Compound  Space group  Case  measured  Functional  Remark  Result
TlHg3Sr4  I4/mmm  -  -  r2SCAN meta-GGA  -  shear modulus 19 GPa; Young's modulus 48 GPa
Pd4ScCa3  Pmmm  -  -  r2SCAN meta-GGA  -  volume 20.7 Å³/atom
Mn2Co3Si  P-3m1  -  -  r2SCAN meta-GGA  -  shear modulus 129 GPa; Young's modulus 326 GPa
Ag6TeO8  R-3  -  -  r2SCAN+rVV10  -  shear modulus 13 GPa; Young's modulus 36 GPa
BaLu2Te4  Pnma  (001) surface  -  r2SCAN meta-GGA  -  surface energy 0.53 J/m2
orthorhombic SnAg3  -  -  -  G₀W₀@r2SCAN  -  lifetime of electrons at 2 eV by G0W0 16.2 fs; inelastic mean free path of electrons at 2 eV by G0W0 15.5 nm; inelastic mean free path of electrons at 5 eV by G0W0 3.5 nm; lifetime of holes at 2 eV by G0W0 13.7 fs; inelastic mean free path of holes at 2 eV by G0W0 12.3 nm
Mg4TeSe3  Pmn21  -  -  r2SCAN+rVV10  -  volume 27.7 Å³/atom
InY3O6  R-3  -  -  r2SCAN meta-GGA  -  lattice thermal conductivity along a at 300 K by the Boltzmann equation in r2SCAN 12.56 W/(m K); lattice thermal conductivity along b at 300 K by the Boltzmann equation in r2SCAN 12.56 W/(m K); lattice thermal conductivity along c at 300 K by the Boltzmann equation in r2SCAN 11.78 W/(m K); free path beyond which half of the heat is carried at 300 K by the Boltzmann equation in r2SCAN 99.0 nm; mean lattice thermal conductivity with one isotope of each element at 300 K by the Boltzmann equation in r2SCAN 12.30 W/(m K); share of the heat-carrying phonons' scattering that is by four-phonon collisions at 300 K by the Boltzmann equation in r2SCAN 2.5 %
Co4Sc4Ge7(110) slab  I4/mmm  -  -  r2SCAN meta-GGA  -  surface energy 1.59 J/m2
Ba2B4Se13  P21/c  -  -  r2SCAN meta-GGA  -  shear modulus 12 GPa; Young's modulus 31 GPa
AgGaTeS  Cc  -  -  r2SCANh  without LO-TO splitting  highest zone-center phonon 336 cm-1
Al2GeTe  I-42d  -  -  r2SCAN meta-GGA  -  electron-phonon coupling λ with 0.1 holes per atom in r2SCAN 0.60; logarithmic mean energy of the phonons that couple with 0.1 holes per atom in r2SCAN 12.0 meV; superconducting temperature by anisotropic theory with 0.1 holes per atom in r2SCAN 2.6 K; superconducting temperature with 0.1 holes per atom in r2SCAN 2.6 K
Zr8ON4  P-4m2  spin-orbit: if heavy  -  phonons alone in r2SCAN, at 300 K  -  phonon-limited resistivity at 300 K 82.85 μΩ cm; mean free path of electrons at 300 K in r2SCAN, with any correction for spin-orbit coupling 2.5 nm
Y2RuCd  P4/mmm  -  -  r2SCAN meta-GGA  -  resistivity at 300 K of a square wire 8 nm wide in r2SCAN, with any correction for spin-orbit coupling 24.2 μΩ cm; Drude lifetime of the electrons at 300 K in r2SCAN, with any correction for spin-orbit coupling 10.7 fs; phonon-limited resistivity at 77 K by Ziman's formula in r2SCAN, with any correction for spin-orbit coupling 4.02 μΩ cm; plasma energy in r2SCAN, with any correction for spin-orbit coupling 4.78 eV; rise of the phonon-limited resistivity with temperature at 300 K in r2SCAN, with any correction for spin-orbit coupling 0.346 % per K; ratio of the highest to the lowest resistivity by direction 1.57
Ge2SeS  P21/m  -  Ge2SeS (alloy, Pnma): band gap = 1.38 eV (polarised absorption and photoreflectance)  HSE06 hybrid DFT  -  theoretical band gap 1.54 eV
chalcopyrite CdSiAs2  I-42d  -  -  r2SCAN+rVV10  -  lattice thermal conductivity along a at 300 K by the Boltzmann equation in r2SCAN 7.86 W/(m K); lattice thermal conductivity along b at 300 K by the Boltzmann equation in r2SCAN 7.86 W/(m K); lattice thermal conductivity along c at 300 K by the Boltzmann equation in r2SCAN 6.92 W/(m K); free path beyond which half of the heat is carried at 300 K by the Boltzmann equation in r2SCAN 208.7 nm; mean lattice thermal conductivity with one isotope of each element at 300 K by the Boltzmann equation in r2SCAN 7.66 W/(m K); share of the heat-carrying phonons' scattering that is by four-phonon collisions at 300 K by the Boltzmann equation in r2SCAN 14.5 %